Computed values

According to PET-OMat-S (machine-learned potential), Ta3CN2 [Cm] has an energy per atom referenced to the Amm2 atomic arrangement of 0.144 meV per atom. According to r2SCAN, Ti3NbSi2Ge2 [Pmmm] has a distance from titanium to the furthest atom in its first coordination sphere of 2.979 Å. At the PBE level, ilmenite sodium antimonate shows a cell volume per atom of 14 Å^3/atom. As measured, it has a volume of 12.92 Å³/atom (diffraction). At the PBEsol level, SnHf2GeO8 [Cmmm] ((010) biaxial strain, ε = -1.5%) shows an electron band mass of 0.36 m_0. According to LDA, WMoP2I2 [P-6m2] has a cell volume per atom of 20 Å^3/atom. According to r2SCAN, Au (gold) has an electronic density of states near the Fermi level (within about 0.2 eV) of 0.269 states/eV per atom and an average band velocity magnitude at EF of 14.13 10⁵ m/s. At the WC level, Ba2Sb2O5 [P21/c] shows a calculated band gap Eg of 1.7 eV. At the PBEsol level, LiTlZn2H6 [P4/mmm] (at 5 GPa) shows a cell volume per atom of 9 Å^3/atom.